According to HSE, orthorhombic Mg₃CaO₄ in Pmmm has a calculated direct band gap of 5.75 eV and a calculated band gap in the presence of spin-orbit coupling of 5.74 eV.
At the HSE level, monoclinic Pu₂HgBr₆ in C2/m shows a calculated direct band gap of 2.01 eV.
At the r²SCAN level, Cs2TeO2F4 in C2/m shows a calculated direct band gap of 3.93 eV and a calculated band gap in the presence of spin-orbit coupling of 3.93 eV.
At the HSE level, monoclinic AuPdF₆ in P2₁/c shows a calculated direct band gap of 2.11 eV.
According to HSE, hexagonal C₄H₁₂Cl₄FeP in P6₃mc has a calculated direct band gap of 3.89 eV.
According to HSE, triclinic C₁₃H₉BrO in P1̄ has a calculated direct band gap of 4.01 eV and a calculated band gap in the presence of spin-orbit coupling of 3.98 eV.
At the HSE level, cubic RhTcTiGe in F4̄3m shows a calculated direct band gap of 0.68 eV, a calculated band gap in the presence of spin-orbit coupling of 0.60 eV and a calculated minimum direct band gap with spin-orbit coupling of 0.66 eV.
At the HSE level, cubic Cr₄GaCuSe₈ in F4̄3m shows a calculated direct band gap of 0.45 eV.
At the r²SCAN level, orthorhombic RuCdLi₂F₈ in Cmmm shows a calculated direct band gap of 1.08 eV.
According to HSE, monoclinic barium sulfate in P2₁/c has a calculated direct band gap of 7.89 eV and a calculated band gap in the presence of spin-orbit coupling of 7.86 eV.
According to HSE, KAg3S2 in Fd-3m has a calculated direct band gap of 2.33 eV and a calculated band gap in the presence of spin-orbit coupling of 2.32 eV.
According to r²SCAN+rVV10, trigonal ZrGaTlBr₆ in P3̄1c has a calculated direct band gap of 2.16 eV and a calculated band gap in the presence of spin-orbit coupling of 2.04 eV.
At the HSE level, tetragonal FeMnSrP₂ in I4̄m2 shows a calculated direct band gap of 0.60 eV.
At the HSE level, NiIn10S10 in Pbam shows a calculated direct band gap of 0.33 eV, a calculated band gap in the presence of spin-orbit coupling of 0.33 eV and a calculated minimum direct band gap with spin-orbit coupling of 0.33 eV.
At the HSE level, Cs3Ca2Br4Cl3 in Immm shows a calculated direct band gap of 6.06 eV and a calculated band gap in the presence of spin-orbit coupling of 5.90 eV.
According to HSE, monoclinic AuLi₃Na₂O₄ in C2/m has a calculated direct band gap of 3.76 eV, a calculated band gap in the presence of spin-orbit coupling of 3.80 eV and a calculated minimum direct band gap with spin-orbit coupling of 3.80 eV.
At the HSE level, RbBi2Cl7 in Cmmm shows a calculated direct band gap of 2.95 eV, a calculated band gap in the presence of spin-orbit coupling of 2.04 eV and a calculated minimum direct band gap with spin-orbit coupling of 2.12 eV.
According to HSE, orthorhombic SrLiK₂Cl₅ in Cmc2₁ has a calculated direct band gap of 6.54 eV and a calculated band gap in the presence of spin-orbit coupling of 6.53 eV.
At the HSE level, monoclinic magnesium molybdate in C2/c shows a calculated direct band gap of 4.42 eV and a calculated band gap in the presence of spin-orbit coupling of 4.42 eV. Experimentally, MgMoO4 (C2/m) has a band gap of 4.97 eV (single crystal, optical absorption edge).
At the HSE level, rhombohedral HfGeB₂O₆ in R3̄ shows a calculated direct band gap of 5.05 eV, a calculated band gap in the presence of spin-orbit coupling of 4.94 eV and a calculated minimum direct band gap with spin-orbit coupling of 5.03 eV.
At the HSE level, orthorhombic InZnYS₃ in Cmcm shows a calculated direct band gap of 2.69 eV and a calculated band gap in the presence of spin-orbit coupling of 2.57 eV.
According to HSE, monoclinic Ti₂PtSe₆ in C2/m has a calculated direct band gap of 0.26 eV, a calculated band gap in the presence of spin-orbit coupling of 0.14 eV and a calculated minimum direct band gap with spin-orbit coupling of 0.17 eV.
At the r²SCAN+rVV10 level, Sr3PbSe4 in Pmmm shows a calculated direct band gap of 2.36 eV and a calculated band gap in the presence of spin-orbit coupling of 1.74 eV.
At the HSE level, triclinic C₁₆H₁₄N₄O₃S in P1̄ shows a calculated direct band gap of 2.35 eV and a calculated band gap in the presence of spin-orbit coupling of 2.35 eV.